DFT results

[rev-vdW-DF2] LuHBrI in P3m1: volume = 23 Å³/atom
[HSE06] NbAlPb2O6 in Fm-3m, +2.4% uniaxial strain along [110]: theoretical smallest direct gap = 3.472 eV, hole mass (harmonic mean over directions) = 0.406 m_e, energy relative to the unstrained cell = 5.194 meV/atom, uniaxial stress, positive in tension = 5.973 GPa
[PBEsol] Zr8Co2N in C2/m: theoretical band gap = 0.0 eV
[PBEsol] CdMgB4 in Cm: volume = 10 Å³/atom
[r2SCAN] RaCrS2 in P4/nmm, +4.5% biaxial strain in the (001) plane, other dimensions held: density of states within about 0.2 eV of the Fermi level = 0.249 states/eV per atom, spin polarisation near the Fermi level = 100 %, largest spin moment on one atom = 3.582 μB, orbital moment of the most magnetic element = -0.024 μB, energy relative to the unstrained cell = 45.46 meV/atom, mean in-plane stress, positive in tension = 5.643 GPa
[MACE-MPA-0 (machine-learned potential)] AuLaTe2 in Pnnm (remark: doubtful: it relaxed to a cell whose proportions differ from the given one's by over 8%): formation energy = -1.0 eV/atom
[HISS] C4H5BrClN3 in P-1: electron effective mass = 3.24 m_e
[SevenNet-l3i5 (machine-learned potential)] Na3SF in Pm-3m: formation energy = -1.7 eV/atom
[PET-OMat-S (machine-learned potential)] LiGeP in R3m: shear modulus (Hill average) = 33.57 GPa, Young's modulus (Hill average) = 76.20 GPa, elastic constant C11 = 112.6 GPa, elastic constant C12 = 18.52 GPa, elastic constant C13 = 6.19 GPa, elastic constant C33 = 51.64 GPa
[r2SCAN+rVV10] Hg2Y3 in P4/mmm, at 6 GPa: density of states within about 0.2 eV of the Fermi level = 0.940 states/eV per atom
[RPA@r2SCAN] CaIn2Sb in P4/mmm: formation energy = -0.4 eV/atom
[optB86b-vdW] GaFeZr2C in P4/mmm (remark: not the ground state): magnetic moment = 0.4 μB/atom
[PBEsol] CaBaGeS4 in P21/m, -1% uniaxial strain along [100]: theoretical smallest direct gap = 2.448 eV
[LDA] Sn3In2Pd3 in R-3m: density of states within about 0.2 eV of the Fermi level = 0.377 states/eV per atom
[LDA] VReFe4 in F-43m: density of states within about 0.2 eV of the Fermi level = 1.298 states/eV per atom, spin polarisation near the Fermi level = 27.70 %, largest spin moment on one atom = 0.828 μB, magnetocrystalline anisotropy (positive for an easy axis) = 0.000 meV/atom, magnetocrystalline anisotropy per volume (positive for an easy axis) = 0.000 MJ/m³, orbital moment of the most magnetic element = 0.022 μB
[r2SCAN] rhombohedral CdUO4, +4.5% biaxial strain in the (0001) plane: theoretical band gap = 2.2 eV
[rMS-RPBEl] CBr2OS in P21/c, on the lattice of CCl2OS: theoretical band gap = 2.6 eV
[WC] PtMn3 in P-4m2: density of states within about 0.4 eV of the Fermi level = 1.050 states/eV per atom, largest spin moment on one atom = 2.615 μB [experimental value: PtMn3 (cubic, Pm-3m): ordered moment = 3 μB (for Mn, 77 K)]
[QSGW] SrPbTeO6 in P312: theoretical smallest direct gap = 5.032 eV
[PBEsol] BiAg4 in C2/m, on the lattice of Ag4Sn: density of states within about 0.2 eV of the Fermi level = 0.258 states/eV per atom, shear modulus (Hill average) = 28.73 GPa, Young's modulus (Hill average) = 80.45 GPa, Poisson's ratio (Hill average) = 0.400, longitudinal speed of sound in a polycrystal = 3.805 km/s, transverse speed of sound in a polycrystal = 1.551 km/s
[EAM (force field)] FeCo6Pt7 in C2/m, +3% biaxial strain in the (001) plane, other dimensions held: energy relative to the unstrained cell = 35.93 meV/atom, mean in-plane stress, positive in tension = 14.17 GPa
[PBEsol] HfTi2CrN4 in R3m: volume = 10 Å³/atom
[AM05] GaAg2AsSe4 in I-4: onset of strong absorption (10 per μm) = 1.272 eV, reflectance at 589 nm = 40.89 %, refractive index at 589 nm = 3.493, extinction coefficient at 589 nm = 1.857, refractive index at 193 nm = 1.735, extinction coefficient at 193 nm = 1.970
[r2SCAN] zircon-type VLuO4 in I41/amd: lattice constant a = 7.033 Å, lattice constant c = 6.230 Å, density = 6.248 g/cm³, mean distance to the nearest neighbour = 1.800 Å, shortest distance from V to its first shell of neighbours = 1.710 Å, longest distance from V to its first shell of neighbours = 1.710 Å [experimental value: a = 7.023, c = 6.231 Å (powder XRD at ambient conditions), density = 6.266 g/cm³ (zircon-type, single crystal, 296 K, X-ray density, single-crystal X-ray diffraction)]
[r2SCAN] Cd3S2Te in Cm, +1.5% biaxial strain in the (001) plane: volume = 29 Å³/atom
[N12] Pt3Hf2Si4 in P-3m1: volume = 17 Å³/atom
[PBEsol] Mn4N in Pm-3m, +1.6% uniaxial strain along [111], other dimensions held (remark: doubtful): magnetic moment = 0.3 μB/atom [experimental value: unstrained Mn4N (Pm-3m): saturation moment per atom = 0.24 μB (net moment per unit cell of Mn4N)]
[N12] AlGa5As4Sb2 in P3m1, -2.4% biaxial strain in the (0001) plane: energy relative to the unstrained cell = 14.11 meV/atom, mean in-plane stress, positive in tension = -3.821 GPa
[SevenNet-0 (machine-learned potential)] CoV2 in I4/mcm: lowest optical phonon at the zone centre (negative if imaginary) = 116.1 cm⁻¹
[r2SCAN] MoS2 in P-6m2, +1.5% biaxial strain in the (0001) plane: theoretical smallest direct gap = 1.704 eV
[HSE06] GaAl5N5As in P1, -2.4% biaxial strain in the (001) plane: theoretical band gap = 2.0 eV
[HSE06] MgZnS2 in Pmc21, -2.4% uniaxial strain along [010]: volume = 21 Å³/atom